formula & symmetry & case & experiment & method & ΔHf [eV per atom] \\
\hline
K4V2O7 & C2/m & no spin & - & r2SCAN+U & -2.4 \\
ZrTiBe4 & F-43m & no spin & - & r2SCAN & -0.1 \\
YMnNi intermetallic & P6_3/mmc & - & - & r2SCAN & -0.2 \\
Eu1 I2 La1 O2 & P4mm & - & - & r2SCAN & -2.8 \\
potassium yttrium gold telluride (K2YAuTe3) & P6_3/mmc & - & - & PBE & -1.1 \\
cesium scandium fluoride (CsScF4) & P4/mmm & - & - & r2SCAN & -3.9 \\
Co6 Ge2 Mn3 Si1 & Immm & - & - & r2SCAN & -0.3 \\
potassium sodium indium phosphide (K2NaInP2) & Ibam & - & - & PBE & -0.4 \\
lithium scandium sulfide (LiScS2) & R-3m & - & - & HSE06 & -2.0 \\
BaSb & Immm & - & - & r2SCAN+rVV10 & -1.1 \\
CuFe3O6 & R3 & - & - & r2SCAN & -1.4 \\
potassium scandium hydride (K2ScH4) & I4/mmm & - & - & r2SCAN & -0.3 \\
MnPdAl intermetallic & P6_3/mmc & - & - & r2SCAN & -0.6 \\
CaLa2Au3Sn3 intermetallic & R3m & - & - & r2SCAN & -0.9 \\
rubidium uranium oxide (RbU2O6) & Ima2 & - & - & r2SCAN & -3.2 \\
Cs2Ag2F11 & Cm & - & - & r2SCAN & -1.6 \\
KMnPdF5 & Amm2 & - & - & r2SCAN+U & -2.4 \\
rubidium manganese iron sulfide (RbMnFeS3) & C222_1 & - & - & r2SCAN & -1.0 \\
rubidium radium tin arsenide (Rb4Ra2SnAs4) & Cc & - & - & r2SCAN+rVV10 & -0.8 \\
CrB-type ZrAl & - & - & formation enthalpy -106 kJ/mol (Knudsen effusion) & r2SCAN & -0.5 \\
Rb8LaFe & P-3m1 & - & - & r2SCAN & 0.1 \\
V3W2Os3 intermetallic & R-3m & - & - & r2SCAN & -0.2 \\
manganese rhodium arsenide (Mn3Rh4As) & Im-3m & - & - & r2SCAN & -0.5 \\
KBiTc2O6 & R3 & - & - & r2SCAN+rVV10 & -1.7 \\